formula & symmetry & case & theory & result & expt. \\
\hline
CePt & Cmcm & - & HSE06+D3 & formation energy -1.25 eV atom⁻¹ & formation enthalpy -207.6 kJ/mol (298 K, high temperature calorimetry) \\
HoIr2 & Fd-3m & - & revPBE+D3 & formation energy -0.77 eV atom⁻¹ & - \\
greenockite (cadmium(II) sulfide) & - & - & rev-vdW-DF2 & theoretical direct band gap 1.01 eV & band gap 2.58 eV (at 1.3 K) \\
LaCOB & Cm & - & rVV10 & formation energy -3.17 eV atom⁻¹ & - \\
mercurous sulphate & P2/c & - & revPBE+D3 & cell length a 6.270 Å; unit-cell parameter b 4.502 Å; unit-cell edge length c 8.706 Å; unit-cell angle β 92.92 ° & a = 6.277, b = 4.429, c = 8.36 Å (single crystal, 295 K, single-crystal X-ray diffraction, on the paper's own axes) \\
mercury chromium selenide & Fd-3m & - & r2SCAN+D4 & speed of sound for longitudinal waves 4.11 km/s; shear sound velocity 2.02 km/s; characteristic Debye temperature Θ 238 K & Debye temperature 540 K (spinel, high temperature range) \\
hexavanadium tridecaoxide & C2/m & - & r2SCAN+U & site-resolved spin magnetic moment of V 0.80 Bohr magnetons; site-resolved spin magnetic moment of O 0.18 Bohr magnetons & - \\
antifluorite Na2Se & Fm-3m & - & DFT-LDA & cell volume per atom 24.4 Å^3/atom & volume 26.31 Å³/atom (diffraction) \\
lithium zinc phosphide & F-43m & at the r²SCAN equilibrium geometry & r2SCANh & theoretical direct band gap 2.71 eV & - \\
CsTmZnTe$_3$ & Cmcm & - & r2SCAN+rVV10 & cell volume per atom 34.9 Å^3/atom & volume 34.86 Å³/atom (153 K, diffraction) \\
zinc-blende aluminum antimonide & - & - & HSEsol & isotropic shear modulus 33.1 GPa; E$_{iso}$ 83.5 GPa; Poisson coefficient ν in the isotropic approximation 0.263; C$_{11}$ 89.6 GPa; C$_{12}$ 43.4 GPa; C$_{13}$ 43.4 GPa & shear modulus 31.9 GPa, Young's modulus 83 GPa (polycrystal, 298 K), Poisson's ratio 0.268 (isotropic average of measured elastic constants), C11 89.4 GPa (ZnS type, single crystal, adiabatic), C12 44.2 GPa (ZnS type, single crystal, adiabatic) \\
L12 scandium trialuminide & Pm-3m & - & LAK & cell volume per atom 17.2 Å^3/atom & - \\